Simulation summary

We ran PET-OMat-S (machine-learned potential) on Hf2RhAu3 (P4mm) and found that its volume is 18.0 Å^3/atom.
We ran r²SCAN+SOC on MoPt2 (I4/mmm) and found that its volume is 15.2 Å^3/atom. In the lab, MoPt2 (Immm) shows a volume of 15.06 Å³/atom (diffraction).
We ran SevenNet-l3i5 (machine-learned potential) on cubic perovskite barium plumbate and found that its volume is 16.5 Å^3/atom. When BaPbO3 (C2/m) is measured, the volume is 15.47 Å³/atom (diffraction).
When WMoRuRh (P4/mmm) (2 + 2 superlattice) is calculated with r2SCAN, the volume is 14.7 Å^3/atom.
We ran BEEF-vdW on CuInSeS (Pmm2) (3 + 3 superlattice) and found that its volume is 24.2 Å^3/atom.
We ran N12 on Y2Si3Ge3 (Amm2) ((1,1) superlattice) and found that its volume is 18.4 Å^3/atom.
When MgCdScN (P2/m) ((1,1) superlattice) is calculated with r²SCAN+D3(BJ), the volume is 17.7 Å^3/atom.
When TaFeNi2 (P4/mmm) is calculated with LDA, the volume is 11.5 Å^3/atom.
We ran PBEsol on BaSrAg4Al2 (Amm2) ((1,1) superlattice) and found that its volume is 24.0 Å^3/atom.
We ran SevenNet-0 (machine-learned potential) on Ti4AlGaO2 (P-3m1) ((2,2) superlattice) and found that its volume is 13.1 Å^3/atom.
When Zr2HfGeO8 (I-4) ((1,1) superlattice) is calculated with LAK, the volume is 11.2 Å^3/atom.
When Y2Hf4C3N3 (P2/m) (1 + 1 superlattice) is calculated with PBEsol, the volume is 12.7 Å^3/atom.
We ran PET-OMAD-S (machine-learned potential) on chalcopyrite copper gallium disulfide and found that its volume is 18.3 Å^3/atom. In experiments on it, the volume is 18.72 Å³/atom (diffraction).
When HfTiTe4 (P2/m) is calculated with r²SCAN+D3(BJ), the volume is 28.8 Å^3/atom.
When body-centered cubic gold is calculated with SG4, the volume is 16.9 Å^3/atom. Experiment gives Au (Fm-3m) a volume of 16.96 Å³/atom (diffraction).
When antimony (Sb) (I41/amd) is calculated with PET-OMAD-S (machine-learned potential), the volume is 28.2 Å^3/atom. When Sb (R-3m) is measured, the volume is 29.96 Å³/atom (4 K, diffraction).
We ran optB88-vdW on Ba2ZrNbO6 (Pmma) ((2,2) superlattice) and found that its volume is 14.6 Å^3/atom.
We ran SOGGA11-X on cubic calcium metasilicate perovskite and found that its volume is 9.1 Å^3/atom. When CaSiO3 (P-1) is measured, the volume is 12.18 Å³/atom (diffraction).
When BaSrC4 (Cm) ((1,1) superlattice) is calculated with HSE06, the volume is 21.3 Å^3/atom.
We ran PBEsol on Ti2Mo2GeSi (P4mm) and found that its volume is 14.8 Å^3/atom.
When Pd2Pt2NiCu3 (P4/mmm) (2 + 2 superlattice) is calculated with PBEsol, the volume is 13.0 Å^3/atom.
When YTaO4 (Cmc21) is calculated with SevenNet-l3i5 (machine-learned potential), the volume is 13.6 Å^3/atom. Experimentally, YTaO4 (P2/c) has a volume of 12.25 Å³/atom (diffraction).
When germanium(IV) sulfide (GeS2) (I-42d) is calculated with TPSSh, the volume is 23.5 Å^3/atom. Experimentally, it has a volume of 22.88 Å³/atom (diffraction).
We ran PET-OMAD-S (machine-learned potential) on Ba4ZnCd (P4/nmm) ((2,2) superlattice) and found that its volume is 42.0 Å^3/atom.